DFT results

compound, symmetry, system, theory, remark, result, observed
ClFILu, R3m, -, r²SCAN+D3(BJ), doubtful, hole effective mass mh* harmonically averaged over directions 0.614 m_e, -
C3MgN6Zn2, C2/m, -, PET-OMat-S (machine-learned potential), -, volume per atom 11.1 Å³ per atom, -
Ag6NbS8Ta, P-4m2, -, BLYP, -, formation energy from the elements -0.61 eV atom⁻¹, -
Zr6Ta3IrRh2, Cmmm, -, BEEF-vdW, -, formation energy from the elements -0.40 eV atom⁻¹, -
L12 Ni3Ge, Pm-3m, -, vdW-DF-cx, -, lowest ω_opt(Γ) (< 0 if imaginary) 168.4 cm⁻¹, -
Hf3Zr, Cmmm, -, DFT-HSE06, -, calculated VBM–CBM gap 0.00 eV, -
In2LuSc3Zn2, I4mm, -, HSE12s, -, calculated VBM–CBM gap 0.00 eV, -
AlB2-type Si2Y, -, -, DFT (LDA), -, volume per atom 18.2 Å³ per atom, volume 17.53 Å³/atom (diffraction)
Al2CuPt3Y2, P3m1, -, DFT-r2SCAN, -, phonon-limited basal-plane resistivity at 300 K 18.46 uOhm cm; 300 K lattice-scattering resistivity along c 56.59 uOhm cm; e-ph coupling constant 0.434; electronic mean free path at T = 300 K 6.542 nm, -
InLiPtZr, F-43m, "(001) biaxial strain, ε∥ = +2%, ε⊥ = 0", DFT-r2SCAN, -, E_strained − E_unstrained 11.18 meV per atom; mean biaxial stress (tension positive) 5.259 GPa, -
N2NbZr, P4/mmm, -, DFT-r2SCAN, -, volume per atom 11.4 Å³ per atom, -
Br6IrLiRb2, P-3m1, "(11-20) biaxial strain, ε = +2.4%", DFT-r2SCAN, -, volume per atom 31.7 Å³ per atom, -